DFT results

Task: estimate the DFT-PBEsol result for a (110) film of PtNi₂ (~8 Å slab cut parallel to the {100} planes of the cubic parent structure).
Answer: calculated bandgap 0.00 eV

Q: What does PBE+D3(BJ) give for ordered Hf₀.₅Zr₀.₅Se₂ in #12 (remark: doubtful: the gap is so narrow that the bands may be crossed or inverted)?
A: The calculated bandgap is 0.12 eV.

Task: estimate the DFT-HSE06 result for a sheet of 3R-molybdenum disulphide in #160 (thickness 1 layer) (remark: doubtful: the step to a band edge, which was taken from another method's bands, may not hold here).
Answer: calculated bandgap 2.41 eV

Q: What does DFT-HSE06 give for the (001) facet of columbite titania (9.8 Å slab)?
A: The calculated bandgap is 4.02 eV.
When TiO2 (Pbcn) is measured, the band gap is 3.18 eV (powder, nanostructure, valence-loss EELS and UV-VIS diffuse reflectance).

Task: estimate the DFT-r2SCAN result for the (010) facet of ordered LiCl₀.₇₅Br₀.₂₅ in #12 (7.3 Å slab).
Answer: calculated bandgap 5.65 eV

Task: estimate the DFT-PBEsol result for the (010) facet of VWCo₂Si₂ in #26 (20.4 Å slab).
Answer: calculated bandgap 0.00 eV

Task: estimate the DFT-HSE06 result for a (110) film of aluminum arsenide (AlAs) (thickness ≈ 14 Å).
Answer: calculated bandgap 1.54 eV

Task: estimate the DFT-PBE result for the (0001) facet of hcp copper (12.6 Å slab).
Answer: calculated bandgap 0.00 eV
As measured, bulk Cu (Fm-3m) has a band gap of 0 eV (a metal, no gap).